| Crystal | Symmetry | System | Functional | Remark | Computed energy band gap [eV] | observed |
|---|---|---|---|---|---|---|
| CSe2 | Pbcn | at 6 GPa | evGW@r²SCAN | - | 2.19 | - |
| In$_{4}$Al$_{3}$Sb$_{7}$ | No. 160 | (0001) biaxial strain, ε = +1.5% | HSE06 hybrid DFT | - | 0.78 | - |
| Mg$_{2}$PtPd$_{3}$ | No. 65 | - | DFT-LDA | - | 0.00 | - |
| SnP2 | Pa-3 | - | HSE06 hybrid DFT | - | 0.00 | - |
| CuPbF$_{6}$ | No. 163 | - | r2SCAN meta-GGA | - | 0.00 | - |
| Hg$_{2}$GeTe$_{4}$ | No. 121 | - | GW (G0W0 from r²SCAN) | - | 1.24 | Hg2GeTe4 (I-4): band gap = 0.4 eV (polycrystal, Goldsmid-Sharp estimate from the measured Seebeck maximum) |
| C$_{24}$H$_{15}$F$_{6}$O$_{8}$PS$_{8}$ | No. 2 | - | revM06 | doubtful | 1.21 | - |
| SeOCl$_{2}$ | No. 11 | external pressure of 0.5 GPa | rev-vdW-DF2 | - | 2.49 | - |
| Ca$_{4}$ZnO$_{5}$ | No. 79 | (001) biaxial strain, ε = +0.5% | HSE06 hybrid DFT | - | 4.74 | - |
| C$_{14}$H$_{14}$N$_{4}$O$_{4}$ | No. 2 | external pressure of 2 GPa | DFT-LDA | - | 1.41 | - |
| ordered SbGaS$_{0.5}$Se$_{2.5}$ | No. 164 | - | HSE12s | - | 0.00 | - |
| matlockite-type BiOBr | - | (001) biaxial strain, ε = -4.5% | evGW0@r²SCAN | - | 4.02 | unstrained BiOBr (P4/nmm): band gap = 2.65 eV (powder, diffuse-reflectance absorption edge) |
| HfW$_{2}$O$_{8}$ | No. 164 | (0001) biaxial strain, ε = +1% | HSE06+D3(BJ) | - | 5.10 | - |
| RuO$_{2}$ | No. 12 | +1% biaxial strain in (001), no Poisson relaxation | r2SCAN meta-GGA | - | 0.00 | unstrained RuO2 (rutile, P42/mnm): band gap = 0 eV (metallic, no gap) |
| La$_{2}$NiGa$_{4}$Ge$_{2}$ | No. 139 | - | r2SCAN meta-GGA | - | 0.00 | - |
| Sn$_{2}$Si$_{6}$C$_{7}$Ge | No. 160 | - | GFN1-xTB (tight binding) | - | 0.00 | - |